formula & symmetry & case & method & remark & result & lab value \\
\hline
C3 Mo1 Nb1 Si1 & #156 & P3m1-type order, 43% pairs of dissimilar atoms & DFT (r2SCAN) & doubtful: a label or description may not fit the structure that was computed & electronic density of states near the Fermi level (within about 0.4 eV) 0.523 states/eV per atom; E_rel (reference: P3m1 ordering, 14% unlike pairs) 16.70 meV/atom & - \\
Mo3 Ni4 Se16 W1 & #5 & - & BEEF-vdW & - & electronic density of states near the Fermi level (within about 0.4 eV) 0.651 states/eV per atom & - \\
Fe5 Ni4 Si3 & #44 & Imm2-type order, 50% pairs of dissimilar atoms & DFT (PBEsol) & - & electronic density of states near the Fermi level (within about 0.4 eV) 0.787 states/eV per atom; spin polarization P close to the Fermi level -24.35 %; maximum atom-resolved spin moment 2.518 Bohr magnetons; E_rel (reference: Imm2 ordering, 67% unlike pairs) -17.63 meV/atom & - \\
Au9 Bi2 In3 Sb1 & #146 & - & DFT (PBEsol) & - & electronic density of states near the Fermi level (within about 0.4 eV) 0.348 states/eV per atom & - \\
Se8 Ta3 W1 & #187 & - & LAK & - & electronic density of states near the Fermi level (within about 0.4 eV) 0.480 states/eV per atom & - \\
Re3 S6 Se4 W2 & #8 & at 2 GPa & LAK & - & electronic density of states near the Fermi level (within about 0.4 eV) 0.289 states/eV per atom & - \\
Ga1 Mo1 Zr4 & #124 & - & DFT (LDA) & - & electronic density of states near the Fermi level (within about 0.4 eV) 1.087 states/eV per atom & - \\
Co1 Fe5 Ge1 Mn1 & #10 & +3% (100) biaxial strain & HISS & doubtful: the cells may be in different spin or electronic states, so their differences needn't come from the stated change & electronic density of states near the Fermi level (within about 0.4 eV) 0.274 states/eV per atom; spin polarization P close to the Fermi level -28.66 %; maximum atom-resolved spin moment 3.954 Bohr magnetons & - \\
Ir1 Mn3 Rh1 Se8 & #8 & at 2 GPa & vdW-DF & not the ground state & electronic density of states near the Fermi level (within about 0.4 eV) 0.539 states/eV per atom; spin polarization P close to the Fermi level 10.67 %; maximum atom-resolved spin moment 3.731 Bohr magnetons & - \\
Mg6RhPt5 & Cmmm & -3% uniaxial strain along [010] & BEEF-vdW & - & electronic density of states near the Fermi level (within about 0.4 eV) 0.278 states/eV per atom; E_strain 3.402 meV/atom; applied uniaxial stress (σ > 0 for tension) -2.326 GPa & - \\
Sb2 U1 & #62 & - & v2-sregTM & - & electronic density of states near the Fermi level (within about 0.4 eV) 1.067 states/eV per atom; spin polarization P close to the Fermi level 72.85 %; maximum atom-resolved spin moment 2.176 Bohr magnetons & Sb2 U1 (ZrSiS type, P4/nmm): ordered moment = 1.9 μB (for U) \\
H1 O2 Sr1 V1 & #123 & - & GAM & - & electronic density of states near the Fermi level (within about 0.4 eV) 0.502 states/eV per atom; maximum atom-resolved spin moment 1.653 Bohr magnetons & ordered moment = 1.56 μB (for V) \\
CrAu2 & I4/mmm & +2.4% uniaxial strain along [001] & DFT (LDA) & - & electronic density of states near the Fermi level (within about 0.4 eV) 0.740 states/eV per atom; maximum atom-resolved spin moment 3.262 Bohr magnetons; M_orb for the most magnetic atomic species -0.044 Bohr magnetons; E_strain 3.872 meV/atom; applied uniaxial stress (σ > 0 for tension) 3.310 GPa & - \\
Ba5As3 & P63/mcm & - & DFT (PBEsol) & - & electronic density of states near the Fermi level (within about 0.4 eV) 0.436 states/eV per atom & - \\
Fe6 Ge6 Mn1 & #191 & uniaxial strain ε = -1% along [112̄0] & DFT (PBEsol) & - & electronic density of states near the Fermi level (within about 0.4 eV) 0.874 states/eV per atom; spin polarization P close to the Fermi level -49.60 %; maximum atom-resolved spin moment 3.571 Bohr magnetons; E_strain 0.915 meV/atom; applied uniaxial stress (σ > 0 for tension) -2.293 GPa & - \\
Lu6O3N2 & C2/m & -1.5% biaxial strain in the (100) plane & hybrid DFT (HSE06) & - & electronic density of states near the Fermi level (within about 0.4 eV) 0.277 states/eV per atom & - \\
Ni2Se3S & C2/m & - & DFT (LDA) & - & electronic density of states near the Fermi level (within about 0.4 eV) 0.492 states/eV per atom & - \\
Co1 Ni1 Si2 Zr1 & #22 & in the CoPdZrSi₂ lattice & hybrid DFT (HSE06) & - & electronic density of states near the Fermi level (within about 0.4 eV) 0.289 states/eV per atom; spin polarization P close to the Fermi level -1.95 %; maximum atom-resolved spin moment 1.585 Bohr magnetons & - \\
Hf3 Ru4 Zr1 & #69 & - & DFT (PBEsol) & - & electronic density of states near the Fermi level (within about 0.4 eV) 0.304 states/eV per atom; max. Γ phonon freq. (computed cell) 220.6 cm^-1; energy per atom referenced to the Pmmm atomic arrangement 0.122 meV/atom & - \\
BiSb3Te6 & C2/c & - & DFT (r2SCAN) & - & electronic density of states near the Fermi level (within about 0.4 eV) 0.567 states/eV per atom & - \\
Ti₃AlC₂ MAX phase & - & shear strain of +1.5% between the [11̄00] and [0001] directions & DFT (r2SCAN) & - & electronic density of states near the Fermi level (within about 0.4 eV) 0.298 states/eV per atom; E_strain 1.144 meV/atom; shearing stress 1.938 GPa & - \\
Nb1 Ni2 Si10 Ta1 Ti2 & #139 & - & DFT (PBEsol) & - & electronic density of states near the Fermi level (within about 0.4 eV) 0.416 states/eV per atom; VRH shear modulus G 43.60 GPa; isotropic Young's modulus in the Voigt–Reuss–Hill (VRH) scheme 118.8 GPa; elastic constant C11 285.4 GPa; elastic constant C12 81.17 GPa; elastic constant C13 76.65 GPa & - \\
Al4 Co10 Ni1 Pt1 & #44 & uniaxial strain ε = -3% along [100] & DFT (PBEsol) & - & electronic density of states near the Fermi level (within about 0.4 eV) 1.194 states/eV per atom; spin polarization P close to the Fermi level -60.67 %; maximum atom-resolved spin moment 1.358 Bohr magnetons; E_strain 7.583 meV/atom; applied uniaxial stress (σ > 0 for tension) -7.418 GPa & - \\
Mo1 Re1 S2 Te2 & #44 & +1.6% (001) biaxial strain & rev-vdW-DF2 & - & electronic density of states near the Fermi level (within about 0.4 eV) 0.443 states/eV per atom & - \\
Hf1 Nb2 O6 & #15 & - & DFT (r2SCAN) & - & electronic density of states near the Fermi level (within about 0.4 eV) 0.155 states/eV per atom & - \\
Fe3Cu5 & P2/m & - & DFT (PBEsol) & doubtful & electronic density of states near the Fermi level (within about 0.4 eV) 0.863 states/eV per atom; maximum atom-resolved spin moment 2.625 Bohr magnetons & - \\
Sb2 Si1 Te4 & #166 & R3̄m-type order, 20% pairs of dissimilar atoms & SCAN+rVV10 & - & electronic density of states near the Fermi level (within about 0.4 eV) 0.383 states/eV per atom & - \\
Cu16 Rh4 Ta3 Ti1 & #215 & at 8 GPa & DFT (PBEsol) & - & electronic density of states near the Fermi level (within about 0.4 eV) 0.463 states/eV per atom & - \\
Ba1 O8 Ta3 & #12 & - & DFT (PBEsol) & - & electronic density of states near the Fermi level (within about 0.4 eV) 0.380 states/eV per atom & - \\
Ni12 Si7 Ta2 & #147 & - & r²SCAN+rVV10 & - & electronic density of states near the Fermi level (within about 0.4 eV) 0.547 states/eV per atom & - \\
La4 Zn3 & #148 & - & optB88-vdW & - & electronic density of states near the Fermi level (within about 0.4 eV) 1.149 states/eV per atom & - \\
Np1 Si3 & #123 & +1.6% (001) biaxial strain & PBEsol+D3(BJ) & - & electronic density of states near the Fermi level (within about 0.4 eV) 1.095 states/eV per atom; maximum atom-resolved spin moment 2.050 Bohr magnetons; E_strain 7.421 meV/atom; mean in-plane stress σ∥ (positive = tensile) 4.567 GPa & - \\